DFT results

compound & symmetry & case & functional & remark & result & observed \\
\hline
Y9In3O2 & P-3m1 & neutral O vacancy (V(O)), 28-atom supercell & r2SCAN & - & average outward displacement of the defect's nearest neighbors 0.034 Å; largest atomic shift in the host crystal 0.089 Å & - \\
Sr2MgIn2 & P4/mbm & (100) surface plane, thickness t = 7.9 Å & HSE06 & - & vacuum work function 2.6 eV & - \\
OsBiSe & P2_1/c & (010) surface plane, thickness t = 6.4 Å & HSE06 & - & theoretical direct band gap 0.681 eV & - \\
Sr2CdO3 & Immm & (001) surface plane, thickness t = 10.4 Å & HSE06 & - & theoretical band gap 2.2 eV & - \\
YCo4Sn2Ge4 & I-42m & (100) surface plane, thickness t = 9.8 Å & HSE12s & - & vacuum work function 4.5 eV & - \\
HfRh4Zn2Si & P4/mmm & Ga incorporated on the Si sublattice (Ga(Si)), on 1 of 4 sublattice sites & r²SCAN+D3(BJ) & - & electronic DOS in a window of about ±0.4 eV centered on the Fermi energy 0.217 states/eV per atom & - \\
CrB-type YSi & Cmcm & Hf substituting for Y, 1 in 16 & r²SCAN+SOC & - & electronic DOS in a window of about ±0.4 eV centered on the Fermi energy 0.480 states/eV per atom & - \\
CuAl2-type AgIn2 & - & Zr incorporated on the In sublattice (Zr(In)), on 1 of 16 sublattice sites & PBEsol & - & electronic DOS in a window of about ±0.4 eV centered on the Fermi energy 0.431 states/eV per atom & - \\
Ca2GeO4 & Fddd & - & LDA & - & electron effective mass m* 0.42 m0 & - \\
Fe3Ir8 & C2/m & (100) surface, 4.1 Å film & HSE06 & doubtful & vacuum work function 5.1 eV & - \\
KAuCdS2 & P2/c & (010) surface, 21.4 Å film & PBEsol & - & surface energy per unit area 0.5 J/m^2 & - \\
spinel ZnGa2O4 & Fd-3m & Zr incorporated on the Ga sublattice (Zr(Ga)), on 1 of 8 sublattice sites & PBEsol & - & theoretical largest energy gap near the Fermi level 2.341 eV; theoretical HOMO-LUMO gap 0.000 eV & - \\
face-centered cubic Ir & - & - & r2SCAN & - & electronic DOS in a window of about ±0.4 eV centered on the Fermi energy 0.878 states/eV per atom & - \\
Tl2TiO3 & Pnma & (100) surface plane, thickness t = 6.3 Å & r2SCAN & - & mean distance to the closest neighbouring atom 2.031 Å; height difference between the highest and lowest nuclei in the film 5.867 Å; shortest interatomic distance d_min 1.796 Å & - \\
La4RuZn3 & Fmmm & - & r2SCAN & - & electronic DOS in a window of about ±0.4 eV centered on the Fermi energy 0.716 states/eV per atom & - \\
Pd6Ge2Sb & P-62m & - & PBEsol & - & minimum optical phonon frequency ω_min at the Γ point (imaginary modes negative) 53.83 1/cm & - \\
MoCo4Pt & F-43m & vanadium incorporated on the Mo sublattice, on 1 of 4 sublattice sites & r2SCAN & doubtful & electronic DOS in a window of about ±0.4 eV centered on the Fermi energy 0.973 states/eV per atom; spin polarisation near the Fermi level -50.96 %; M_tot per cell 23.71 Bohr magnetons; largest local magnetic moment (spin contribution) 1.944 Bohr magnetons & - \\
CeCoC2 & Cc & (010) surface plane, thickness t = 13.0 Å & r2SCAN & - & surface energy per unit area 1.4 J/m^2 & - \\
Mn5ZnGa4 & P4/mmm & (110) surface plane, thickness t = 7.6 Å & HSE03 & - & electronic DOS in a window of about ±0.2 eV centered on the Fermi energy 0.381 states/eV per atom; spin polarisation near the Fermi level -15.80 %; largest local magnetic moment (spin contribution) 4.305 Bohr magnetons & - \\
Ni2CuSn & Pmmm & - & HSE06 & - & atomic volume 13 Å³ per atom & Ni2CuSn (Fm-3m): volume = 13.05 Å³/atom (diffraction) \\
V2Sn3Se10 & C2/m & 2D form, 2L & r²SCAN+D3(BJ) & - & vacuum work function 5.9 eV & - \\
YCo3Ga2 & P6/mmm & neutral Ga self-interstitial (Ga(i)), 36-atom supercell & PBEsol+DMFT & - & largest lasting magnetic moment of any d shell in the paramagnetic regime 0.423 Bohr magnetons; maximum instantaneous local moment of a d shell 1.478 Bohr magnetons & - \\
ordered Hf0.75Ti0.25S2 & R-3m & - & r2SCAN & - & atomic volume 22 Å³ per atom & - \\
Co2Pt5Ni3 & C2/m & - & r2SCAN & - & net spin moment 0.9 μB/atom & - \\
Sr2MoAlO6 & Fm-3m & - & LDA & - & electronic DOS in a window of about ±0.4 eV centered on the Fermi energy 0.411 states/eV per atom; spin polarisation near the Fermi level 22.67 %; largest local magnetic moment (spin contribution) 0.470 Bohr magnetons & - \\
Ti3Fe2Ga & P4/mmm & (110) surface plane, thickness t = 8.2 Å & PBEsol & - & vacuum work function 4.4 eV & - \\
KNaZnSe2 & C2/c & - & LDA & - & hole effective mass m_h* harmonically averaged over directions 0.726 m0 & - \\
Sc2BiO & P4/nmm & neutral Sc vacancy (V(Sc)) (10-fold site), 32-atom supercell & HSE06 & - & electronic DOS in a window of about ±0.4 eV centered on the Fermi energy 0.325 states/eV per atom & - \\
ZnIn2S2Se2 & P1 & I incorporated on the Se sublattice (I(Se)) (site 2 of 2), on 1 of 10 sublattice sites & r2SCAN & - & lattice parameter a 5.668 Å; b 5.690 Å; lattice constant c 6.981 Å; ⟨d_NN⟩ (dopant site, 3-fold coordination) 2.908 Å; relative change in mean atomic volume 3.008 % & - \\
ordered In0.6Ga0.4P0.4As0.6 & Cm & - & PBEsol & - & bulk modulus K 65 GPa & - \\
KAuBr3 & C2/m & (100) surface, 5.4 Å film & r2SCAN & - & mean distance to the closest neighbouring atom 2.603 Å; height difference between the highest and lowest nuclei in the film 4.838 Å; shortest interatomic distance d_min 2.433 Å & - \\
Ir5RhCo8 & C2 & - & MACE-MPA-0 (machine-learned potential) & - & atomic volume 13 Å³ per atom & - \\